Simulation summary

At the r2SCAN+rVV10 level, B20 osmium monosilicide shows a calculated smallest valence-to-conduction band gap at the same k-point of 0.676 eV. As measured, it has a band gap of 0.34 eV (cubic).

According to PBE0@PBE, normal spinel magnesium aluminate (-3% biaxial strain in the (001) plane) has a calculated smallest valence-to-conduction band gap at the same k-point of 8.053 eV.

According to PBE0@PBE, cristobalite-type boron arsenate (at 3 GPa) has a calculated smallest valence-to-conduction band gap at the same k-point of 7.971 eV.

According to GGA-PBE, AlBP2 (P3m1) has a calculated smallest valence-to-conduction band gap at the same k-point of 1.198 eV.

At the HSE06@PBE level, zinc-blende ZnO (at 4 GPa) shows a calculated smallest valence-to-conduction band gap at the same k-point of 2.513 eV. In experiments on ZnO (zinc blende, F-43m) at ambient pressure, the band gap is 3.27 eV.

At the HSEsol level, MgAgAs-type AuScSn (at 1.5 GPa) shows a calculated smallest valence-to-conduction band gap at the same k-point of 1.842 eV.

At the PBE+D3 level, zinc-blende AlAs (F-43m) (remark: doubtful) shows a calculated smallest valence-to-conduction band gap at the same k-point of 1.929 eV. Measurements on it find a smallest direct gap of 2.9 eV (zinc blende, photoresponse of surface barrier contact).

According to HSE06@PBE, cadmium telluride (+1% biaxial strain in the (001) plane) has a calculated smallest valence-to-conduction band gap at the same k-point of 1.384 eV. Experiment gives unstrained CdTe (cubic, F-43m) a band gap of 1.45 eV.

According to GLLB-SC, AlGaN2 (P4/mmm, tetragonal) (at 10 GPa) has a calculated smallest valence-to-conduction band gap at the same k-point of 3.849 eV.

According to HSEsol, BLiO4Si (I-4, tetragonal) (at 5 GPa) has a calculated smallest valence-to-conduction band gap at the same k-point of 9.285 eV.

At the HSE06@PBE level, B1 lithium chloride (-1.5% biaxial strain in the (110) plane) shows a calculated smallest valence-to-conduction band gap at the same k-point of 7.814 eV. Experimentally, unstrained LiCl (rock-salt, Fm-3m) has a band gap of 9.5 eV (approximate).

According to HSE06@PBE, cesium chloride (Fm-3m, cubic) (on the lattice of RbCl) has a calculated smallest valence-to-conduction band gap at the same k-point of 6.264 eV. In the lab, unstrained CsCl (Pm-3m) shows a band gap of 8.3 eV.

According to PBEsol+D3(BJ), magnesium sulfide (Fm-3m, cubic) (on the lattice of MgSe) has a calculated smallest valence-to-conduction band gap at the same k-point of 2.881 eV.

At the HSE level, aluminum nitride (+2% biaxial strain in the (0001) plane, other dimensions held) shows a calculated smallest valence-to-conduction band gap at the same k-point of 5.014 eV. In experiments on unstrained AlN (wurtzite, P63mc), the band gap is 6.28 eV (300 K).

According to GW (G0W0 from PBEsol), calcium cyanamide (R-3m, rhombohedral) has a calculated smallest valence-to-conduction band gap at the same k-point of 6.145 eV.

At the GW (G0W0 from LDA) level, B2NP (P-4m2, tetragonal) (+4.5% uniaxial strain along [001]) shows a calculated smallest valence-to-conduction band gap at the same k-point of 1.784 eV.

According to GW (G0W0 from PBE), NaCl-type lithium iodide (-0.75% biaxial strain in the (001) plane) has a calculated smallest valence-to-conduction band gap at the same k-point of 6.116 eV. Experiment gives unstrained LiI (Fm-3m) a band gap of 5.9 eV.

According to GW (G0W0 from LDA), rhombohedral potassium niobate (+1% uniaxial strain along [0001]) has a calculated smallest valence-to-conduction band gap at the same k-point of 4.576 eV.

At the PBE0 level, MgPb2S2Se (P-3m1, trigonal) (on the lattice of Pb2CdS2Se) shows a calculated smallest valence-to-conduction band gap at the same k-point of 1.925 eV.

At the PBE0 level, AsB2Sb (P-4m2, tetragonal) (at 4 GPa) shows a calculated smallest valence-to-conduction band gap at the same k-point of 2.147 eV.

According to WC, GaInP2 (P3m1, trigonal) (+3.6% uniaxial strain along [0001], other dimensions held) has a calculated smallest valence-to-conduction band gap at the same k-point of 0.339 eV. In the lab, unstrained Ga0.5In0.5P (alloy, F-43m) shows a band gap of 1.9 eV (298 K, direct, disordered, lattice-matched to GaAs, spectroscopic ellipsometry).

At the GGA-PBEsol level, BInPSb (R3m, rhombohedral) (-1.5% biaxial strain in the (0001) plane) shows a calculated smallest valence-to-conduction band gap at the same k-point of 0.792 eV.

At the HSE06@PBE level, hexagonal La2O2S (P-3m1) (+4.5% biaxial strain in the (0001) plane) shows a calculated smallest valence-to-conduction band gap at the same k-point of 5.096 eV.

At the GGA-PBE level, GePtZr (F-43m, cubic) (-1% biaxial strain in the (111) plane) shows a calculated smallest valence-to-conduction band gap at the same k-point of 1.772 eV.